Simulation summary

Formula & Space group & Case & Theory & Remark & Result & measured \\
\hline
CoO$_{6}$Sr$_{2}$Tc (100) surface & I4/m, No. 87 & 5.5 Å film & PBEsol & not the ground state & largest on-site spin moment 2.231 μ_B & - \\
IrLaZn (001) surface & Pnma, No. 62 & 12.3 Å film & r2SCAN+SOC & - & vacuum work function 2.49 eV & - \\
HfN$_{6}$Ta$_{2}$Zr$_{3}$ & Cm, No. 8 & Cl replacing N (ClN) (next to 2 Hf, 2 Ta and 2 Zr), 1 in 18 & MACE-MPA-0 (machine-learned potential) & - & substitution energy 4.16 eV & - \\
Ba$_{2}$NSbZn & P2$_{1}$/m, No. 11 & - & HSE06 & - & mean nearest-neighbour (NN) separation for barium 2.729 Å & - \\
inverse Heusler CoFe$_{2}$Si (110) surface & F$\bar{4}$3m, No. 216 & 7.8 Å film & MACE-MPA-0 (machine-learned potential) & - & γ$_{surf}$ 2.17 J m⁻² & - \\
CaFSe$_{2}$Y & P4/nmm, No. 129 & - & PBEsol & - & mean atomic volume 22.1 Å3/atom & - \\
C$_{2}$PSnTa$_{4}$ & - & (11$\bar{2}$0) surface slab, about 8 Å thick (on the ordered crystal's own axes), with Al for the outermost Sn & HSE06 & - & near-Fermi-level density of states (DOS, window half-width ≈ 0.2 eV) 0.453 states/eV per atom & - \\
SrCa3Zn2 & P4mm & (110) surface, 5.3 Å film & HSE06 & doubtful: it includes the strain energy of another functional's geometry & γ$_{surf}$ 0.51 J m⁻² & - \\
AlOSc$_{3}$ & Pm$\bar{3}$m, No. 221 & Ga replacing Al (GaAl), 1 in 8 & optB88-vdW & - & near-Fermi-level density of states (DOS, window half-width ≈ 0.4 eV) 0.669 states/eV per atom & - \\
Co$_{3}$Ge$_{2}$Zn$_{2}$ (0001) surface & R$\bar{3}$m, No. 166 & 12.9 Å film & PBEsol & - & vacuum work function 4.27 eV & - \\
Al2Se2Te & I41md & - & r²SCAN & - & mean atomic volume 28.9 Å3/atom & - \\
FeIn$_{2}$Se$_{4}$ & I$\bar{4}$, No. 82 & Bi replacing Fe (BiFe), 1 in 5 & r2SCAN+rVV10 & - & calculated largest energy gap near the Fermi level 0.357 eV; calculated energy of the lowest unoccupied state relative to the highest occupied state 0.000 eV & - \\
Pd$_{8}$Ti (001) surface & I4/mmm, No. 139 & 5.8 Å film & BLYP & - & vacuum work function 4.44 eV & - \\
PtSe$_{6}$Ta$_{2}$ & C2/m, No. 12 & - & HSE06+D3(BJ) & - & calculated VBM–CBM gap 0.00 eV & - \\
La$_{2}$MgSi$_{3}$Zn$_{4}$ & C222, No. 21 & Li replacing Zn (LiZn) (site 1 of 3), 1 in 12 & r²SCAN & - & substitution energy -0.64 eV & - \\
Ga$_{2}$O$_{7}$Ti$_{2}$ & P2$_{1}$/c, No. 14 & - & PBEsol & - & speed of sound (shear waves, polycrystal) 2.372 km s⁻¹; Θ$_{D}$ (elastic) 342.9 K & - \\
OsSi$_{2}$ & Cmce, No. 64 & Mn replacing Os (MnOs) (site 2 of 2), 1 in 8 & rVV10 & doubtful: it includes the strain energy of another functional's geometry & substitution energy 0.43 eV & - \\
Cu$_{6}$MgZn$_{6}$ & P6/mmm, No. 191 & - & r²SCAN & - & calculated VBM–CBM gap 0.00 eV & - \\
Fe$_{2}$Ge$_{2}$Yb (100) surface & I4/mmm, No. 139 & 7.7 Å film & PBEsol & - & calculated VBM–CBM gap 0.00 eV & bulk Fe2Ge2Yb (I4/mmm): band gap = 0 eV (a metal, no gap) \\
MgS$_{3}$TeZn$_{3}$ & Pm, No. 6 & - & BLYP & doubtful: it includes the strain energy of another functional's geometry & heat of formation -1.02 eV atom⁻¹ & - \\
AlBa$_{2}$NbO$_{6}$ & P4/mmm, No. 123 & neutral native Al interstitial (Al$_{i}$), 30-atom cell & r²SCAN & - & maximum host-atom displacement Δr$_{max}$ 0.547 Å & - \\
C$_{2}$CaMn$_{2}$ & Fddd, No. 70 & - & TM & - & total magnetic moment per atom 0.38 μB/atom & - \\
AlCo$_{2}$W (110) surface & P4/mmm, No. 123 & 5.7 Å film & r2SCAN+rVV10 & - & γ$_{surf}$ 3.33 J m⁻² & - \\
B$_{3}$Nb$_{2}$VZr & Cm, No. 8 & - & PET-OMAD-S (machine-learned potential) & - & mean atomic volume 13.4 Å3/atom & - \\
orthorhombic AlGdO$_{3}$ (100) surface & - & 5.3 Å film & HSE06 & - & calculated VBM–CBM gap 4.48 eV & bulk AlGdO3 (Pnma): optical gap = 7.08 eV (host exciton energy) \\
Y2RuPt3Ga4 & P-4m2 & - & r2SCAN+SOC & - & near-Fermi-level density of states (DOS, window half-width ≈ 0.4 eV) 0.472 states/eV per atom & - \\
CGeSi$_{2}$ (110) surface & Fmm2, No. 42 & 9.7 Å film & r²SCAN & - & γ$_{surf}$ 1.20 J m⁻² & - \\
LuH2O2Cl & P21/m & (010) surface, 6.9 Å film & r2SCAN+D3(BJ)+SOC & - & electron affinity χ 2.38 eV & - \\
C$_{6}$Ti$_{3}$V$_{2}$Zr & C2/m, No. 12 & Fe replacing vanadium (Fe$_{V}$), 1 in 6 & HSE06 & doubtful & substitution energy 3.33 eV & - \\
SeTe$_{2}$ & R3m, No. 160 & - & r2SCAN+D3(BJ) & - & unit-cell edge length a 4.063 Å; lattice parameter c 19.57 Å & - \\
AlO$_{6}$Ta$_{2}$ & P4$_{2}$/mnm, No. 136 & - & MACE-MPA-0 (machine-learned potential) & - & bulk modulus 236 GPa & - \\
AuHf$_{4}$N$_{2}$Zn (11$\bar{2}$0) surface & P$\bar{6}$m2, No. 187 & 6.4 Å film & HSE06 & - & vacuum work function 3.30 eV & - \\